Calculated properties

ZnCdSr (No. 129) by HSE06 => minimum optical phonon frequency ω_min at the Γ point (imaginary modes negative) 67.81 1/cm
LiRbHgTe (F-43m) by SCAN => computed band gap 1.8 eV
CdCa2I6 (No. 162) by LDA => formation energy per atom -1.6 eV atom⁻¹
SrLi2S2 (No. 164) by PET-OMat-S (machine-learned potential) => bulk modulus 44 GPa
FrRbK2OI2 (I4mm) by HSE06 => average electron effective mass 0.34 m_e
MgLiH3 (No. 161) by PBEsol (remark: without LO-TO splitting) => ω_max(Γ) 1374 1/cm
wurtzite InSb by r2SCAN => minimum optical phonon frequency ω_min at the Γ point (imaginary modes negative) 31.40 1/cm
VTlCs2Se4 (No. 121), at 0.5 GPa by r2SCAN => mean atomic volume 35 Å^3/atom
Cr3Si (No. 225), uniaxial strain ε = +0.8% along [001] by r2SCAN (remark: doubtful) => mean atomic volume 12 Å^3/atom; vs experiment: unstrained Cr3Si (Pm-3n): volume 11.81 Å³/atom (diffraction)
kesterite SnAg2CdS4 by r²SCAN+rVV10 => reciprocal of the direction-averaged inverse hole effective mass 0.375 m_e
Ge3SeTe2 (No. 71) by HSE06 => computed band gap 0.4 eV
Co4Ti3Fe (Im-3m) by vdW-DF-cx => electronic density of states near the Fermi level (within about 0.2 eV) 1.508 states/eV per atom, spin polarization ratio near the Fermi energy -45.31 %, largest local spin magnetic moment μ_spin 2.416 μB
CaCsSCl (R3m) by rVV10 => average electron effective mass 0.38 m_e
SnCu2SeTe2 (No. 36) by PBEsol => electronic density of states near the Fermi level (within about 0.4 eV) 0.343 states/eV per atom, Hill shear modulus 19.46 GPa, Young's modulus (Voigt–Reuss–Hill average) 52.44 GPa, Poisson's ratio (Hill) 0.347, longitudinal sound velocity vl (polycrystalline) 3.684 km s⁻¹, shear sound speed (polycrystalline) 1.783 km s⁻¹
LiPS (No. 11) by RPA@r²SCAN => formation energy per atom -0.8 eV atom⁻¹
Ga6AgBa (No. 123) by HISS+SOC => electronic density of states near the Fermi level (within about 0.2 eV) 0.237 states/eV per atom